DFT results

USbSe in P4/nmm by hybrid DFT (HSE06) → magnetic moment per atom 0.96 Bohr magnetons per atom; vs expt.: saturation moment per atom = 0.56 μB (5 K, spontaneous moment from easy-axis magnetisation)
double perovskite MgLa2GeO6, (0001)-plane biaxial strain: -1% by DFT (r2SCAN) → strain energy 2.995 meV/atom, half-trace of the in-plane stress tensor (compression negative) -3.715 GPa
ordered MoPtSe2.5Te1.5 in Pm by optB88-vdW (remark: doubtful: it includes the strain energy of another functional's geometry) → E_form -0.18 eV atom⁻¹
Co2TiSi2 in I4/mmm by DFT (PBEsol) → cell volume per atom 12.5 A^3/atom